In3Ag2Co2Sb3 [P3m1, No. 156] / r²SCAN / bulk modulus: 75 GPa
NaAg2InCl6 [R3, No. 146] / HSE06 / theoretical band gap: 3.27 eV
ilmenite-type LiNbO3 [R-3] / vdW-DF-C09 / volume: 11.1 Å³/atom; vs lab value: volume = 11.26 Å³/atom (diffraction)
NbAu3Zn2 [P4/mmm, No. 123] / PET-OMat-S (machine-learned potential) / energy of formation: -0.20 eV/atom
B6NP5 [Pmm2], +3% biaxial strain in the (001) plane, other dimensions held / TASK / hole mass (harmonic mean over directions): 0.257 m_e / median energy of the optical transitions: 6.885 eV
LaLuAl2O6 [P4/mmm, No. 123] / HSE06 / theoretical band gap: 4.70 eV
Ti2IrAl5 [C2/m, No. 12] / optB88-vdW / density of states within about 0.2 eV of the Fermi level: 0.532 states/eV per atom
Ni3Pd [I4/mmm, No. 139] / PBEsol / transverse speed of sound in a polycrystal: 3.051 km/s / elastic Debye temperature: 449.7 K